| Compound | Space group | Case | Theory | Remark | Cell volume per atom [Å3/atom] | experimental value |
|---|---|---|---|---|---|---|
| MnReRh4Al6 | I4/mmm | - | HSE06 | - | 13.4 | - |
| CuAg | P6/mmm | - | r2SCAN | - | 16.5 | - |
| ScNbO4 | F-43m | - | vdW-DF3-opt1 | - | 28.3 | - |
| PdAl | Pmmn | - | HSE06 | doubtful: it relaxed to a cell whose proportions differ from the given one's by over 8% | 14.9 | - |
| CdI2-type SiS2 | - | -1% uniaxial strain along [11-20] | BEEF-vdW | - | 19.5 | unstrained SiS2 (I-42d): volume = 21.34 Å³/atom (diffraction) |
| CuPS3 | P42/mnm | at 6 GPa | PBEsol | - | 17.3 | - |
| ZnHfO3 | R3c | -0.75% uniaxial strain along [1-100] | r2SCAN | - | 11.5 | - |
| GaAl3BP5 | R3m | -1% biaxial strain in the (0001) plane | r²SCAN+rVV10 | - | 18.4 | - |
| In6N3PAs2 | P31m | at 6 GPa | PBEsol | - | 19.5 | - |
| ZnSe | - | -3% uniaxial strain along [001] | r²SCAN+D3(BJ)-ATM | - | 22.3 | unstrained ZnSe (F-43m): volume = 22.55 Å³/atom (diffraction) |
| Sc3PdGa5 | P-62m | - | HSE06 | - | 17.5 | - |
| PtAu5 | Cmmm | - | mBEEF | - | 16.5 | - |